Calculated properties

Compound; Space group; Theory; Remark; top zone-centre optical mode [cm⁻¹]; expt.
double perovskite Sr2TmRuO6; -; DFT (r2SCAN); without LO-TO splitting; 775; -
strontium yttrate; #63; DFT (r2SCAN); without LO-TO splitting; 601; -
RbCrCl3; #2; r2SCAN+U+rVV10; without LO-TO splitting; 328; -
InGa2Sb3; #9; r2SCAN+rVV10; without LO-TO splitting; 220; -
sodium trihydrogen selenite; #14; DFT (r2SCAN); "has imaginary modes; without LO-TO splitting"; 2760; -
Eu3GaO6; #36; DFT (r2SCAN); without LO-TO splitting; 649; -
RuSbAs; #31; DFT (r2SCAN); without LO-TO splitting; 273; -
double perovskite strontium aluminum tantalate; -; DFT (r2SCAN); without LO-TO splitting; 868; -
Cr(BF4)F; #15; r2SCAN+U; without LO-TO splitting; 1154; -
BaYSe2F; #123; r2SCAN+rVV10; without LO-TO splitting; 441; -
Ba2Cu2ThS5; C2/m; DFT (r2SCAN); without LO-TO splitting; 333; -
Mg2Ga2Se3S2; P-3m1; r2SCAN+rVV10; without LO-TO splitting; 454; -
BaAg2SiTe3S; #8; r2SCAN+rVV10; without LO-TO splitting; 503; -
CuSbS3; #148; r2SCAN+rVV10; without LO-TO splitting; 341; -
CsH2PO4; P21; DFT (r2SCAN); without LO-TO splitting; 2948; highest zone-centre phonon 2680 cm⁻¹ (80 K, Raman)
RbAuH4; #15; DFT (r2SCAN); without LO-TO splitting; 2149; -